Ba2LuPO6 (Fm-3m) was studied in MACE-MPA-0+D3(BJ) (machine-learned potential) (remark: without LO-TO splitting), where its highest Γ-point phonon frequency equals 666 cm-1.
Rb2CsSbF6 (R3) was studied in DFT-HSE06 (remark: without LO-TO splitting), where its highest Γ-point phonon frequency equals 461 cm-1.
GaTlMg2Li2O6 (C2) ((001) biaxial strain, ε∥ = +1.5%, ε⊥ = 0) was studied in DFT-r2SCAN (remark: without LO-TO splitting), where its highest Γ-point phonon frequency equals 575 cm-1.
ZnPt2Mo (P4/mmm) was studied in AM05 (remark: without LO-TO splitting), where its highest Γ-point phonon frequency equals 236 cm-1.
Pt3SnTe8 (C2/m) was studied in r2SCAN+D3(BJ) (remark: without LO-TO splitting), where its highest Γ-point phonon frequency equals 176 cm-1.
Within DFT-PBEsol, PtSrO3 (P63mc) (at the lattice parameters of SrNiO3) (remark: without LO-TO splitting) is found to have a highest Γ-point phonon frequency of 680 cm-1.
ZrO2 (C2/m) was studied in DFT-PBEsol (remark: without LO-TO splitting), where its highest Γ-point phonon frequency equals 759 cm-1. When ZrO2 (monoclinic, P21/c) is measured, the highest zone-centre phonon is 753 cm⁻¹ (powder, Raman spectroscopy).
Within r2SCAN+rVV10, MoNa2Br6 (R-3) (remark: without LO-TO splitting) is found to have a highest Γ-point phonon frequency of 225 cm-1.
ordered PbS0.8Se0.2 (R3m) was studied in DFT-r2SCAN (remark: without LO-TO splitting), where its highest Γ-point phonon frequency equals 256 cm-1.
Within DFT-r2SCAN, HgCuAgGeTe4 (I-4) (remark: without LO-TO splitting) is found to have a highest Γ-point phonon frequency of 217 cm-1.
Within PET-OMat-S (machine-learned potential), SnPbSi2O8 (Cmmm) (remark: without LO-TO splitting) is found to have a highest Γ-point phonon frequency of 763 cm-1.
Within DFT-HSE06, ordered AgGaS1.5Te0.5 (C2) (remark: without LO-TO splitting) is found to have a highest Γ-point phonon frequency of 346 cm-1.
PdSrP (P-6m2) was studied in DFT-PBEsol (remark: without LO-TO splitting), where its highest Γ-point phonon frequency equals 309 cm-1.
Within DFT-r2SCAN, AlGa2BP4 (Amm2) (remark: without LO-TO splitting) is found to have a highest Γ-point phonon frequency of 611 cm-1.
Within DFT-r2SCAN, InSc2Y3N6 (C2/m) ([010] axis strained uniaxially by +1.2%) (remark: without LO-TO splitting) is found to have a highest Γ-point phonon frequency of 605 cm-1.
Within DFT-PBEsol, ordered Mg0.4Cd0.4Hg0.2Te (R3m) ((0001) biaxial strain, ε = -1.2%) (remark: without LO-TO splitting) is found to have a highest Γ-point phonon frequency of 274 cm-1.
Within DFT-r2SCAN, ordered Mg0.25Cd0.75Se0.25Te0.75 (R3m) (remark: without LO-TO splitting) is found to have a highest Γ-point phonon frequency of 256 cm-1.
ordered Sc0.6Ga0.2Al0.2N (R3m) ([0001] axis strained uniaxially by -3%) was studied in DFT-PBEsol (remark: without LO-TO splitting), where its highest Γ-point phonon frequency equals 776 cm-1.
CoC2N2S2 (C2/m) (at 1.5 GPa) was studied in rVV10 (remark: doubtful; without LO-TO splitting), where its highest Γ-point phonon frequency equals 2119 cm-1.
ZnBeS2 (Pmn21) was studied in DFT-PBEsol (remark: without LO-TO splitting), where its highest Γ-point phonon frequency equals 590 cm-1.
Within DFT-HSE06, SnCuSr (P63/mmc) (at the lattice parameters of SrCuGe) (remark: without LO-TO splitting) is found to have a highest Γ-point phonon frequency of 268 cm-1.
InBa2O3Br (P4/nmm) ((001) biaxial strain, ε = +1%) was studied in DFT-r2SCAN (remark: without LO-TO splitting), where its highest Γ-point phonon frequency equals 583 cm-1.
HfTiRu2 (Fm-3m) (-1.2% biaxial strain in the (001) plane) was studied in DFT-r2SCAN (remark: without LO-TO splitting), where its highest Γ-point phonon frequency equals 247 cm-1.
Au4Pd4Ge (I4/mmm) was studied in DFT-PBEsol (remark: without LO-TO splitting), where its highest Γ-point phonon frequency equals 185 cm-1.